formula & space group & system & theory & remark & result & measured \\
\hline
tetragonal Ba40NbGeBi14O16 & I4/mmm & - & r2SCAN+rVV10 & - & modulus of rigidity (G) 15 GPa; modulus of elasticity in tension 41 GPa & - \\
HgZn2Be2S5 & Cmc21 & P on S's site & r2SCAN+rVV10, against HSE06's band edges & - & deepest defect level measured from the nearest band edge 0.85 eV; donor transition level below the conduction band minimum 2.88 eV; E_A − E_V 0.85 eV; classical capture barrier 3.71 eV; acceptor PL peak energy 2.20 eV & - \\
La2Cu2O5 & Cmcm & - & r2SCAN+U+rVV10 & - & mass density 6.86 g/cc; ΔE vs. competing phases 72 meV per atom & - \\
trigonal Ti2WC3 & P-3m1 & - & r²SCAN & - & modulus of rigidity (G) 220 GPa; modulus of elasticity in tension 532 GPa & - \\
Lu7CmMo12O48 & P1 & - & r²SCAN & - & mass density 4.10 g/cc; ΔE vs. competing phases 5 meV per atom; atomisation energy per atom 6.19 eV per atom & - \\
cubic KBa3GeSe3 & I-43m & NSP calculation & r²SCAN & - & mass density 4.35 g/cc; atomisation energy per atom 4.08 eV per atom & - \\
rhombohedral Mg2PtCu3(02-21) slab & R-3m & - & r²SCAN & - & surface energy per unit area 1.5 J/m^2 & - \\
NdMg35B72 & P6/mmm & - & r²SCAN & 4f moments left out & magnetization M 0.0 μ_B/atom & - \\
orthorhombic Mo5Al22(010) slab & Fdd2 & - & RPBE & - & E_ads(Cl) from RPBE -1.37 eV & - \\
monoclinic BaSrZrWO4N2 & Cc & - & r2SCAN+rVV10 & - & magnetization M 0.0 μ_B/atom & - \\
SbO(AsO4) & P21/c & - & r2SCAN+rVV10 & - & splitting between the lowest and next conduction bands at the conduction band minimum 2.10 eV; minimum energy spacing between the highest and second-highest valence bands near the band edge 0.00 eV; hole effective mass in the lightest direction 4.76 m₀; effective hole mass m_h* along the direction of largest mass 19.97 m₀; magnitude of the exchange splitting of the valence band edge 0.00 eV; splitting between the top two valence bands at the VBM 0.08 eV & - \\
hexagonal Hf2GaN & P63/mmc & - & r²SCAN & - & ΔH_f -1.2 eV per atom & - \\
orthorhombic Tl2HfO3 & Cmcm & - & r²SCAN & - & calculated band gap 1.6 eV & - \\
InGaTeSe & P-6m2 & - & HSE & - & calculated band gap 1.3 eV & - \\
powellite (CaMoO4) & - & - & r²SCAN & - & average volume per atom 13 A^3/atom & volume = 12.99 Å³/atom (298 K, diffraction) \\
orthorhombic Rh5CuIn6(001) slab & Pmmn & - & r²SCAN & on (001), next to Rh & dissociation barrier of adsorbed H2 (r2SCAN) 0.02 eV; transition-state (TS) energy for H2 splitting at the r2SCAN level -0.27 eV; DFT-r2SCAN energy of side-by-side H2 dissociation products -0.32 eV & - \\
tetragonal VAs2 & I4/mcm & - & r²SCAN & - & maximum local magnetic moment 1.46 Bohr magnetons; magnetisation μ_0M 0.00 T; absolute DOS spin polarization at E_F 0.00 %; energy of the lowest non-ferromagnetic order relative to the ferromagnetic state -110 meV per magnetic atom & - \\
Ta5W4C10 & P-1 & interstitial He & r²SCAN & - & He-induced change in net cell magnetic moment (one atom added) 0.00 Bohr magnetons & - \\
trigonal RbCaAl3Si5O16 & P3 & - & r2SCAN+rVV10 & - & compression modulus 60 GPa & - \\
orthorhombic LiBiO3(111) slab & Pnna & - & the study of adsorption in HSE06+D4 (starting from r2SCAN's structures) & - & OH adsorption energy (HSE06+D4) 0.18 eV & - \\
cubic Ca3Y2Ti3O12 & Ia-3d & - & r²SCAN & - & compression modulus 110 GPa & - \\
Ba8Sn3Sb4O24 & Cmmm & - & r²SCAN & - & modulus of rigidity (G) 82 GPa; modulus of elasticity in tension 203 GPa & - \\
tetragonal Sc5CN4(001) slab & I4/m & - & r²SCAN & - & work function Φ 4.2 eV & - \\
rhombohedral ScSbSe3 & R3m & - & r2SCAN+rVV10 & - & magnetization M 0.0 μ_B/atom & - \\
Hf7Ta5N18 & P3 & (01-12) surface & r²SCAN & - & surface energy per unit area 1.6 J/m^2 & - \\
tetragonal Sc7SnN7 & P4/mmm & - & GGA-PBEsol & - & calculated band gap 0.0 eV & - \\
triclinic SrLa7Cr4Ru4O24 & P1 & V_O⁰ defect, O-rich regime & r²SCAN & - & E_form 4.4 eV & - \\
monoclinic Pb3CdS4 & C2/m & - & r2SCAN+rVV10 & - & shallow-donor binding energy in the hydrogenic effective-mass approximation 0.7 meV; a_B* of a hydrogen-like donor 114.8 Å; static permittivity ε_s in the screened Coulomb potential of a point charge 83.0 & - \\
Ca3MgSnTe5 & R-3m & - & r²SCAN & - & ΔH_f -1.4 eV per atom & - \\
orthorhombic PbGd2ZrO7(011) slab & Imma & - & r²SCAN & may be polar & surface energy per unit area 1.0 J/m^2 & - \\
Ca4Al6O13 & I-43m & - & r2SCAN+rVV10 & - & mass density 2.61 g/cc; ΔE vs. competing phases 71 meV per atom; atomisation energy per atom 6.28 eV per atom & density = 2.5 g/cm³ (sodalite type, single crystal, directly measured density) \\
orthorhombic Ti2VO5 & Cmcm & - & HSE & - & calculated band gap 0.0 eV & - \\